Computed values

Task: estimate the PET-OMAD-S (machine-learned potential) result for ordered Al₀.₅In₀.₅N in P3m1.
Answer: heat of formation -0.46 eV/atom

Task: estimate the GGA-PBEsol result for ZrCo2 in Fd-3m (+0.5% biaxial strain in the (001) plane).
Answer: volume per atom 13.2 Å³ per atom
Measurements on unstrained ZrCo2 (Fd-3m) find a volume of 13.89 Å³/atom (diffraction).

Q: What does SevenNet-0+D3(BJ) (machine-learned potential) give for ordered Hf₀.₂₅Ti₀.₇₅O₂ in P-4m2 ((100) biaxial strain, ε∥ = +1%, ε⊥ = 0)?
A: The E_strain is 2.958 meV per atom and the half-trace of the in-plane stress tensor (compression negative) is 3.792 GPa.

Task: estimate the GGA-PBEsol result for GeF2 in Pnma.
Answer: D_calc 4.014 g/cm3, nearest-neighbor distance averaged over all atoms 1.955 Å, cell length b 3.455 Å and avg. NN distance at the Ge site (7 neighbors) 2.445 Å
As measured, GeF2 (orthorhombic, P212121) has a density of 3.64 g/cm³ (298 K).

Q: What does GGA-PBE give for Sc4HgPb in P-6m2?
A: The heat of formation is -0.36 eV/atom.

Task: estimate the GGA-PBEsol result for AuSi₄ in Ccce (remark: without LO-TO splitting).
Answer: highest phonon wavenumber at q = 0 (without LO–TO splitting) 364 cm⁻¹

Task: estimate the LDA result for an isolated sheet of SeSn (remark: without LO-TO splitting).
Answer: highest phonon wavenumber at q = 0 (without LO–TO splitting) 200 cm⁻¹

Task: estimate the RPBE result for rock salt OZr (remark: doubtful).
Answer: mean Fermi velocity ⟨vF⟩ 7.068 10⁵ m/s

Task: estimate the LDA result for Pb2HfZrO6 in P4/mmm (at 12 GPa).
Answer: lowest q = 0 optical phonon frequency ν_opt (minus sign if imaginary) -150.2 cm⁻¹

Task: estimate the PET-OMat-S (machine-learned potential) result for 6H-CSi in P6₃mc (initial symmetry P63mc).
Answer: ΔE (vs. P3m1 phase) 1.29 meV per atom

Task: estimate the GGA-PBE result for AuNaTe₄ in P2/c.
Answer: electron band mass 0.34 m_e

Q: What does HSE06 give for LaLuO₃ in I4/mcm?
A: The calculated Eg is 4.06 eV.
As measured, LaLuO3 (perovskite, Pnma) has an optical gap of 5.6 eV.